crystal & space group & method & remark & result & measured \\
\hline
RbCa2InBr6 & Amm2 & an optimally tuned hybrid (PBE-based, with a spin-orbit correction) & - & theoretical lowest direct band gap minus fundamental band gap from the optimally tuned hybrid 0.19 eV & - \\
LiVCl3 & R3c & r2SCAN+U & - & net magnetic moment μ 0.60 μ_B/atom & - \\
AgI & P63/mmc & r2SCAN+D4 & - & ΔHf -0.17 eV/atom & AgI (P63mc): formation enthalpy = -62 kJ/mol, or -0.32 eV per atom (at 298 K, from a thermochemical table) \\
Ca3Al2P4 & C2/c & r2SCAN+rVV10 & - & ΔHf -1.19 eV/atom & - \\
K2MnCl4 & P21/m & r2SCAN+U+rVV10 & the magnetic order is undecided & net magnetic moment μ 0.00 μ_B/atom & - \\
BiHgSe2Br & C2/m & r2SCAN+rVV10 & - & net magnetic moment μ 0.00 μ_B/atom & - \\
LiMo2O4 & P2/m & r2SCAN+U & - & V/N 12.0 Å³ per atom & - \\
CrRuBr3Cl3 & R3 & r2SCAN+U & - & V/N 26.0 Å³ per atom & - \\
RbPb & I41/acd & r2SCAN+rVV10 & - & V/N 42.5 Å³ per atom & volume = 42.93 Å³/atom (295 K, diffraction) \\
Ti4H7 & P-43m & r2SCAN & - & ρ 3.92 g/cm³; formation energy ΔEcp relative to the most competing phases 2 meV/atom; atomisation energy per atom 3.71 eV/atom; DOS(EF) 0.49 per eV per atom & - \\
Lu2YPt2 & C2/m & r2SCAN & - & ρ 11.82 g/cm³; formation energy ΔEcp relative to the most competing phases 56 meV/atom; atomisation energy per atom 5.96 eV/atom; DOS(EF) 0.76 per eV per atom & - \\
NaCu3S3 & P-6m2 & PBEsol & - & ΔHf -0.38 eV/atom & - \\